DFT results

scheelite-type LuO₄V by PET-OMat-S (machine-learned potential) => volume 12 Å³/atom; vs measured: LuO4V (I41/amd): volume = 12.80 Å³/atom (298 K, diffraction)
AlIn₂N₅Sc₂ in R3m, rhombohedral, pressure: 4 GPa by vdW-DF => volume 12 Å³/atom
MoNiPtTi in Pmmm, orthorhombic by TM => volume 14 Å³/atom
B-Ta2O5 in C2/c, at 6 GPa by r2SCAN => volume 11 Å³/atom; vs measured: Ta2O5 (Pmmm) at ambient pressure: volume = 12.73 Å³/atom (diffraction)
Au₂Ge₂La in I4/mmm, tetragonal by MS0 => volume 20 Å³/atom
ZnSc2GeN4 in Pm by PBEsol => volume 13 Å³/atom
AsLa₄NSb₂ in P2/m, monoclinic by HSE06 => volume 29 Å³/atom
As₂Ga₃N in P3m1, trigonal by SG4 => volume 19 Å³/atom
Ge₇Si₉ in P3m1, trigonal by PET-OMat-S (machine-learned potential) => volume 22 Å³/atom
C₂NbW in Pmm2, orthorhombic by MACE-MPA-0 (machine-learned potential) => volume 11 Å³/atom
Cu₅Zr in P6/mmm, hexagonal by HSE06 => volume 14 Å³/atom
AgBa₂NNi in P4/mmm, tetragonal by HSE06 => volume 24 Å³/atom
CsY2TlS4 in P-6m2 by SCAN (remark: doubtful: the cell isn't fully relaxed) => volume 27 Å³/atom
Ba2Nb2O7 in C2/m, -1.5% uniaxial strain along [010] by PBEsol => volume 20 Å³/atom
InNiScZn in F-43m, cubic by PBEsol => volume 16 Å³/atom
CsScGeBr6 in P312, at 1 GPa by r2SCAN => volume 37 Å³/atom
YAgSe2 in C2/m, -0.5% biaxial strain in the (010) plane by SevenNet-l3i5 (machine-learned potential) => volume 26 Å³/atom
Hg₂MgSe₅Zn₂ in I-4m2, tetragonal by r2SCAN+rVV10 => volume 26 Å³/atom
BaMnO₆W in P312, trigonal, uniaxial strain ∥ [11-20]: +2% by CHGNet 0.3.0 (machine-learned potential) => volume 15 Å³/atom
Al₆As₄PSb in Pmm2, orthorhombic by PET-OMAD-S (machine-learned potential) => volume 23 Å³/atom
Mg₂Pb₃S₃Se₂ in R3m, rhombohedral by r2SCAN => volume 24 Å³/atom
Sn2TiS2Se4 in P3m1 by PET-OMAD-S+D3(BJ) (machine-learned potential) => volume 22 Å³/atom
La₂PdSi in Amm2, orthorhombic by N12 => volume 25 Å³/atom
Al₂PZr₆ in P-62m, hexagonal by rMS-RPBEl => volume 21 Å³/atom
Ga₃O₇P in R3m, rhombohedral by r2SCAN => volume 11 Å³/atom; vs measured: volume = 11.06 Å³/atom (293 K, diffraction)
CuInPd₂ in P4/mmm, tetragonal by r2SCAN => volume 15 Å³/atom
MoO₃ in P-42₁m, tetragonal by r2SCAN => volume 14 Å³/atom; vs measured: MoO3 (Pnma): volume = 12.68 Å³/atom (diffraction)
TiPt4Al3 in I4/mmm by rVV10 => volume 15 Å³/atom
TiSi2Se6 in P-31m by MACE-MPA-0 (machine-learned potential) => volume 21 Å³/atom
CHf₂N₂Ta in I4/mmm, tetragonal by PBEsol => volume 11 Å³/atom
CFN₂Sc in Cmcm, orthorhombic by r2SCAN => volume 11 Å³/atom
Si2Sb2Te3Se3 in P1 by MACE-MPA-0+D3(BJ) (machine-learned potential) => volume 29 Å³/atom